Within r2SCAN, La2Cu2In (space group #127) is found to have a ΔE_f of -0.37 eV/atom.
Within PBE, V9Pt (space group P4/m) is found to have a calculated E_gap of 0.00 eV.
Y2Te3 (space group Fddd) was studied in HSE06, where its calculated E_gap equals 1.17 eV.
Within r2SCAN, ZnP2H4 (space group #122) is found to have a ΔE_f of -0.15 eV/atom.
Within PBE, hydrogen dissolved in W alloyed with 20 ppm Ti at 270 °C is found to have a binding energy to the trap of 0.322 eV.
Ce2BiN2 (103) (space group #139) was studied in r2SCAN+rVV10, where its work function Φ equals 3.28 eV.
HgWO4 (space group C2/c) was studied in r2SCAN+rVV10, where its atomic volume equals 13.3 Å^3/atom. Measurements on it find a volume of 13.47 Å³/atom (295 K, diffraction).
Within r2SCAN, GdOCl (space group P4/nmm) is found to have an atomic volume of 17.4 Å^3/atom.
Zn3S2F2 (space group #119) was studied in PBE, where its calculated smallest valence-to-conduction band separation at the same k-point equals 2.18 eV.
Within r2SCAN+D4, TiOF (space group #14) is found to have a density of 4.02 g/cm³ and a ΔE vs. competing phases of 18 meV/atom. Measurements on TiOF (rutile, P42/mnm) find a density of 4.22 g/cm³ (X-ray density, X-ray cell).
Sc2GeBr2 (space group #166) was studied in QSGW, where its QSGW direct band gap equals 1.27 eV.
Within r2SCAN, Au2Pb (space group #60) is found to have a magnetic moment of 0.00 μ_B/atom.
Within VASP (PBEsol), hexagonal 4H-SiC with Al at a doping level of 10^18.65 cm⁻³ (growth conditions: 1600 °C, anion share 0.7) is found to have a log10 of the p-type carrier density in 1/cm³ of 17.95, a log₁₀(compensating charge density/cm⁻³) of 12.98 and a thermodynamic supersaturation of -0.912 eV.
Tc2Al2GeSi (space group #99) was studied in r2SCAN, where its ΔE_f equals -0.56 eV/atom.
Within r2SCAN, Zr4Nb3C3N5 (space group #8) is found to have a magnetic moment of 0.00 μ_B/atom.
Within r2SCAN, InGaSiTe4 (space group #82) is found to have a calculated E_gap of 0.98 eV.
Within r2SCAN, HfPdAs (space group #189) is found to have a density of 11.73 g/cm³, a ΔE vs. competing phases of 111 meV/atom, an atomisation energy per atom of 5.27 eV/atom and a density of states at the Fermi level of 0.55 per eV per atom.
Within PBE, CsNi4S4 (space group #166) is found to have an atomic volume of 21.8 Å^3/atom.
In(SeO4)(OH) (space group #2) was studied in HSE06, where its calculated E_gap equals 4.70 eV.
Within r2SCAN, the (10-11) surface of ZnAl2Ir2O7 (space group R3m) (remark: may be polar) is found to have a surface energy σ of 2.06 J/m^2.
Within HSE06, LiBe4AlN4 (space group #12) is found to have a calculated smallest valence-to-conduction band separation at the same k-point of 5.80 eV.
Within r2SCAN+rVV10, YRu2Ge2 (space group #139) is found to have a magnetic moment of 0.00 μ_B/atom.
Within HSE06, InGaS3 (space group #36) is found to have a ΔE_f of -0.74 eV/atom.
tetragonal Mo2B (211) was studied in r2SCAN+rVV10, where its work function Φ equals 4.78 eV.
Within HSE06, ZnO2 (space group #205) is found to have a calculated smallest valence-to-conduction band separation at the same k-point of 4.64 eV.
Within the study of doping limits (r2SCAN+rVV10, against HSE06's band edges), Ba2SbBr (space group #166) is found to have an n-type pinning energy below the CBM of -0.43 eV and a lowest Fermi level attainable by p-type doping, referenced to the VBM of 0.35 eV.
NiPdO4 (space group #43) was studied in r2SCAN+rVV10, where its density equals 6.74 g/cm³ and its atomisation energy per atom equals 4.12 eV/atom.
Within r2SCAN, PuNi3-type GdCo3 is found to have a maximum atomic magnetic moment μ_max of 7.39 μ_B, a net magnetization of 0.62 T, a magnitude of the spin polarization at the Fermi level of 56 % and an energy gain of the FM state over the most stable alternative spin configuration of -92 meV per magnetic atom. In experiments on it, the saturation moment per atom is 0.55 μB.
WO2 (0001) (space group #194) was studied in r2SCAN, where its surface energy σ equals 0.04 J/m^2.
Cs4S5 (space group #8) was studied in r2SCAN+rVV10, where its atomic volume equals 35.5 Å^3/atom.
WON (space group P21/c) was studied in r2SCAN, where its bulk modulus equals 251 GPa.
Within r2SCAN+rVV10, NbGeSb (space group #129) (spin-restricted) is found to have a density of 8.39 g/cm³, an atomisation energy per atom of 4.95 eV/atom and a density of states at the Fermi level of 0.222 per eV per atom.